Simulation summary

Task: estimate the r2SCAN meta-GGA result for tetragonal Rb2CaBr2I2 (I4/mmm).
Answer: computed band-gap energy 4.55 eV

Q: What does vdW-DF2 give for cubic Ag7Ge (Fm-3m) (under biaxial strain of -0.5% in the (001) plane)?
A: The computed band-gap energy is 0.00 eV.

Task: estimate the r2SCAN+D3(BJ) result for CuO2 (R-3m).
Answer: cell parameter a 2.903 Å, c-axis length 11.93 Å, crystal density 5.468 g/cm^3 and average nearest-neighbor distance ⟨dNN⟩ 1.919 Å

Task: estimate the r2SCAN meta-GGA result for rhombohedral Fe3Pb2 (R-3m) (lattice parameters set to Fe3Sn2 values).
Answer: computed band-gap energy 0.00 eV

Q: What does HSE06 hybrid DFT give for cubic ScAl3N4 (P-43m)?
A: The Poisson's ratio νH in the Hill approximation is 0.300, the longitudinal acoustic velocity (polycrystalline average) is 9.674 km s⁻¹, the transverse elastic wave velocity in the polycrystal is 5.173 km s⁻¹ and the Debye temperature (elastic) is 765.1 K.

Task: estimate the r2SCAN meta-GGA result for Li4HF3 (Pm-3m) (-1.5% uniaxial strain along [111]).
Answer: strain energy Es 1.300 meV per atom and σ_uniaxial (tensile > 0) -2.409 GPa

Task: estimate the r2SCAN meta-GGA result for tetragonal Ca2In (I4/mmm).
Answer: crystal density 3.238 g/cm^3, average nearest-neighbor distance ⟨dNN⟩ 3.308 Å, cell parameter a 3.857 Å, c-axis length 13.44 Å and shortest In nearest-neighbor distance 3.308 Å

Q: What does r2SCAN+D3(BJ) give for C30H36Br2N2O4 (P-1) (remark: doubtful: two programs disagree under rVV10)?
A: The cell parameter a is 4.590 Å.
As measured, C30H36Br2N2O4 (P-1) has a = 4.681, b = 8.334, c = 18.206 Å (153 K, X-ray diffraction, on the paper's own axes).

Q: What does rVV10 give for trigonal TiZr3S4Se4 (P3m1) (lattice parameters set to TiW3S4Se4 values)?
A: The computed band-gap energy is 0.00 eV.

Task: estimate the r2SCAN meta-GGA result for orthorhombic Co5Al6 (Immm).
Answer: cell parameter a 4.002 Å, b-axis length 5.564 Å, c-axis length 11.98 Å, crystal density 5.682 g/cm^3, average nearest-neighbor distance ⟨dNN⟩ 2.425 Å and distance from aluminum to the closest atom in its first coordination shell 2.418 Å

Q: What does HSE06+D3 give for SiCl4 (I-43m)?
A: The computed band-gap energy is 7.23 eV.

Task: estimate the HISS result for monoclinic MoWCo3 (Cc).
Answer: density of states N(E) averaged over approximately EF ± 0.2 eV 0.611 states/eV per atom

Task: estimate the HSE06 hybrid DFT result for InSe (I4/mmm) (+0.5% biaxial strain in the (001) plane) (remark: doubtful).
Answer: computed direct band gap 1.571 eV
Experiment gives unstrained InSe (hexagonal layered) a smallest direct gap of 1.4 eV.

Q: What does SevenNet-0 (machine-learned potential) give for orthorhombic Nb6Mo5Ni (Immm)?
A: The G_Hill is 34.36 GPa, the polycrystalline Young's modulus (Hill) is 97.97 GPa, the Poisson's ratio νH in the Hill approximation is 0.426, the longitudinal acoustic velocity (polycrystalline average) is 5.401 km s⁻¹, the transverse elastic wave velocity in the polycrystal is 1.943 km s⁻¹ and the Debye temperature (elastic) is 257.3 K.

Task: estimate the evGW0@r2SCAN result for ZrAs2O6F2 (P-3m1).
Answer: computed direct band gap 7.316 eV

Q: What does r2SCAN meta-GGA give for CoPd (R-3m) (at 10 GPa)?
A: The magnetic moment per atom is 1.12 μB per atom.
In the lab, CoPd (alloy, Fm-3m) at ambient pressure shows a saturation moment per atom of 1.165 μB (magnetic induction).

Q: What does DFT (PBEsol) give for rhombohedral Ga4B3N6P (R3m)?
A: The mean atomic volume is 9.9 Å³ per atom.

Task: estimate the HSE06 hybrid DFT result for trigonal YLuN2 (P-3m1) (at 4 GPa).
Answer: computed direct band gap 1.521 eV and optical transition energy (median) 5.182 eV

Q: What does TM give for trigonal V2Re7 (P-3m1)?
A: The ΔHf is -0.04 eV atom⁻¹.

Q: What does DFT-LDA give for tetragonal MgPd5Al4 (P4/mmm) (remark: doubtful: it includes the strain energy of another functional's geometry)?
A: The ΔHf is -0.89 eV atom⁻¹.

Task: estimate the HSE06 hybrid DFT result for Co2Ag3Al3 (P4/mmm) (at 7.5 GPa).
Answer: computed band-gap energy 0.00 eV

Q: What does r2SCAN meta-GGA give for orthorhombic WHf3O8 (Immm) (remark: doubtful)?
A: The ΔHf is -3.29 eV atom⁻¹.

Task: estimate the r2SCAN meta-GGA result for tetragonal Ba2IrO4 (P4/mmm).
Answer: mean atomic volume 19.1 Å³ per atom

Task: estimate the r2SCAN meta-GGA result for orthorhombic TiWO5 (Amm2).
Answer: cell parameter a 3.762 Å, b-axis length 3.803 Å, c-axis length 12.72 Å, crystal density 5.689 g/cm^3, average nearest-neighbor distance ⟨dNN⟩ 1.882 Å and distance from titanium to the closest atom in its first coordination shell 1.881 Å

Q: What does DFT (PBEsol) give for Mg3Zn3S4Se2 (P3m1) (-2% uniaxial strain along [1-100])?
A: The harmonic mean of the directional hole effective masses is 0.433 m₀, the strain energy Es is 1.824 meV per atom and the σ_uniaxial (tensile > 0) is -1.246 GPa.

Task: estimate the HSE06 hybrid DFT result for tetragonal AgAu2PSe4 (I-42m).
Answer: computed band-gap energy 0.42 eV

Task: estimate the rev-vdW-DF2 result for trigonal Ti2Pt2Se7Te (P3m1).
Answer: ΔHf -0.72 eV atom⁻¹

Task: estimate the SevenNet-l3i5 (machine-learned potential) result for tetragonal TiMn2Fe5 (I4/mmm).
Answer: single-crystal elastic constant C11 203.4 GPa, single-crystal elastic constant C12 206.0 GPa, single-crystal elastic constant C13 167.9 GPa, single-crystal elastic constant C33 287.5 GPa and single-crystal elastic constant C44 106.2 GPa

Q: What does DFT (PBEsol) give for rock-salt hafnium(III) nitride (Fm-3m)?
A: The density of states N(E) averaged over approximately EF ± 0.2 eV is 0.298 states/eV per atom, the avg. Fermi velocity vF is 11.01 10⁵ m/s, the G_Hill is 170.3 GPa, the polycrystalline Young's modulus (Hill) is 428.2 GPa, the single-crystal elastic constant C11 is 657.0 GPa and the single-crystal elastic constant C12 is 112.1 GPa.
In experiments on it, the shear modulus is 141 GPa (isotropic average), the Young's modulus is 420 GPa (ceramic, 298 K, 5% porosity), the C11 is 679 GPa (295 K, neutron scattering) and the C12 is 119 GPa (295 K, neutron scattering).

Q: What does SevenNet-0 (machine-learned potential) give for tetragonal NbCo3Ge2 (P4/mmm) (remark: without LO-TO splitting)?
A: The highest Γ-point phonon frequency is 212 cm^-1.

Task: estimate the vdW-DF2 result for scheelite-type SrMoO4 (I41/a).
Answer: harmonic mean of the directional hole effective masses 2.837 m₀

Q: What does r2SCAN meta-GGA give for TiHfN2 (R-3m) (at 4 GPa)?
A: The density of states N(E) averaged over approximately EF ± 0.2 eV is 0.382 states/eV per atom and the avg. Fermi velocity vF is 6.588 10⁵ m/s.